beta-divanadium nitride (space group P-31m) by GGA-PBEsol → near-Fermi-level density of states (DOS, window half-width ≈ 0.2 eV) 0.538 states/eV per atom
GdPd (space group Cmcm), under uniaxial strain of -1% in the [010] direction by GGA-PBEsol → near-Fermi-level density of states (DOS, window half-width ≈ 0.2 eV) 0.750 states/eV per atom, average v_F 4.330 10⁵ m/s, spin polarization near the Fermi level -12.36 %, largest local magnetic moment (spin contribution) 6.837 μ_B, E(ε) − E(0) 0.544 meV/atom, uniaxial tensile stress (negative in compression) -0.737 GPa
PtPdNi2 (space group R3m) by DFT-LDA → near-Fermi-level density of states (DOS, window half-width ≈ 0.2 eV) 1.618 states/eV per atom, average v_F 2.684 10⁵ m/s, spin polarization near the Fermi level -62.47 %, largest local magnetic moment (spin contribution) 0.794 μ_B
NbC (niobium(IV) carbide) (space group P63/mmc), lattice parameters set to NbN values by r2SCAN meta-GGA → near-Fermi-level density of states (DOS, window half-width ≈ 0.2 eV) 0.214 states/eV per atom
delta-niobium(III) nitride by GGA-PBEsol → near-Fermi-level density of states (DOS, window half-width ≈ 0.2 eV) 0.475 states/eV per atom, average v_F 8.618 10⁵ m/s, Hill-averaged shear modulus G_H 149.3 GPa, Young's modulus (Voigt–Reuss–Hill average) 390.0 GPa, stiffness matrix element C11 728.6 GPa, stiffness matrix element C12 139.5 GPa [experiment: shear modulus = 165 GPa (Voigt average of elastic constants measured by neutron scattering), Young's modulus = 360 GPa (cubic, 298 K), C11 = 608 GPa (295 K, neutron scattering), C12 = 134 GPa (295 K, neutron scattering)]
hcp elemental tantalum (space group P63/mmc) by revPBE → near-Fermi-level density of states (DOS, window half-width ≈ 0.2 eV) 1.292 states/eV per atom
TiAl (titanium monoaluminide) (space group Pm-3m), lattice parameters set to TiCu values by PW91 → near-Fermi-level density of states (DOS, window half-width ≈ 0.2 eV) 1.035 states/eV per atom, average v_F 2.885 10⁵ m/s
RbN2 (space group I4/mmm), -0.75% biaxial strain in the (100) plane by DFT-LDA → near-Fermi-level density of states (DOS, window half-width ≈ 0.2 eV) 0.537 states/eV per atom, average v_F 4.022 10⁵ m/s, E(ε) − E(0) 0.302 meV/atom, direction-averaged in-plane stress σ_ip (positive for tension) -0.475 GPa
Sn2C (space group Imma) by GGA-PBEsol → near-Fermi-level density of states (DOS, window half-width ≈ 0.2 eV) 0.402 states/eV per atom
PtNi2 (space group P-3m1) by DFT-LDA → near-Fermi-level density of states (DOS, window half-width ≈ 0.2 eV) 1.655 states/eV per atom, average v_F 2.784 10⁵ m/s, spin polarization near the Fermi level -71.66 %, largest local magnetic moment (spin contribution) 0.707 μ_B
LiHgB2 (space group P-6m2), under 6 GPa by RPBE+D3 → near-Fermi-level density of states (DOS, window half-width ≈ 0.2 eV) 0.309 states/eV per atom, average v_F 5.950 10⁵ m/s
TiHfCN (space group R3m) by r2SCAN meta-GGA → near-Fermi-level density of states (DOS, window half-width ≈ 0.2 eV) 0.294 states/eV per atom, average v_F 6.783 10⁵ m/s